MgGa2N2 in P63/mmc; DFT-HSE06; calculated least direct gap 2.80 eV; density 5.49 g/cm³
InTeI in Cmc21; HSE06+D3; calculated least direct gap 2.19 eV; density 5.67 g/cm³; energy above competing phases -26 meV/atom [measured: InTeI (monoclinic, P21/c): density 5.07 g/cm³ (experimental density, not X-ray)]
K2NiSb2 in Cmcm; DFT-HSE06; calculated least direct gap 1.19 eV
Bi2InS4Cl in No. 12; DFT-HSE06; calculated least direct gap 2.38 eV
Bi2GeO5 in No. 36; DFT-HSE06; calculated least direct gap 3.86 eV [measured: Bi2GeO5 (orthorhombic, Cmc21): optical gap 3.35 eV (powder, nanostructure, from absorption edge near 370 nm, nanosheet microflowers, UV-vis diffuse reflectance)]
LuThO3Br in P4/nmm; DFT-HSE06; calculated least direct gap 5.28 eV
In2O2(CO3) in No. 1; DFT-HSE06; calculated least direct gap 3.63 eV; density 5.25 g/cm³; energy above competing phases 30 meV/atom
Li2B2S5 in No. 63; DFT-HSE06; calculated least direct gap 3.50 eV
Ho5O7Cl in R-3m; DFT-HSE06 (remark: 4f levels left out); calculated least direct gap 6.10 eV
Tl6ZnS4 in P63mc; DFT-HSE06; calculated least direct gap 1.05 eV; calculated band gap with spin-orbit coupling 0.93 eV
germanium arsenide in No. 194; DFT-HSE06; calculated least direct gap 1.04 eV [measured: GeAs (monoclinic layered, C2/m): band gap 0.8 eV (single crystal, 77 K, scanning tunnelling spectroscopy)]
KIn(OH)4 in No. 82; DFT-HSE06; calculated least direct gap 5.03 eV
niobium oxide dibromide in No. 5; r2SCAN+rVV10; calculated least direct gap 1.24 eV
CuPtPS2 in No. 36; DFT-HSE06; calculated least direct gap 1.26 eV
Hg2ZnTe2I2 in P1; r2SCAN+rVV10; calculated least direct gap 1.58 eV
ErSc3O6 in R3; DFT-HSE06 (remark: 4f levels left out); calculated least direct gap 6.27 eV
Ba2TaSbO6 in R3; DFT-HSE06; calculated least direct gap 3.85 eV
PTeI in R3m; HSE06+D3; calculated least direct gap 1.26 eV; density 5.70 g/cm³; energy above competing phases 127 meV/atom
SrThO2Te in No. 63; DFT-HSE06; calculated least direct gap 2.89 eV; density 7.21 g/cm³
Rb2TeI2Br4 in I4/m; DFT-HSE06; calculated least direct gap 2.64 eV
CsPO2Se in P-1; DFT-HSE06; calculated least direct gap 4.67 eV
Li2AgCuTe2 in No. 26; DFT-HSE06; calculated least direct gap 1.57 eV
Na2AuBi in No. 63; DFT-HSE06; calculated least direct gap 0.67 eV
CoAlV2O8 in Cm; DFT-HSE06; calculated least direct gap 3.44 eV
copper cadmium germanium sulfide in No. 7; DFT-HSE06; calculated least direct gap 1.70 eV [measured: Cu2CdGeS4 (wurtz-stannite, Pmn21): band gap 2.0 eV (300 K, average or recommended value)]
Rb2(IO3)(NO3) in No. 8; DFT-HSE06; calculated least direct gap 4.12 eV
Al(TeO3)F in No. 143; DFT-r2SCAN; calculated least direct gap 4.80 eV
CLYB in No. 225; DFT-HSE06; calculated least direct gap 5.28 eV [measured: band gap 5.7 eV]
SrGaSbO in R3m; DFT-HSE06; calculated least direct gap 1.75 eV
CaSb2S4 in R-3m; DFT-HSE06; calculated least direct gap 1.65 eV
aluminum thiophosphate in No. 23; DFT-HSE06; calculated least direct gap 3.77 eV
rubidium hexachloroplatinate in No. 225; r2SCAN+rVV10; calculated least direct gap 2.03 eV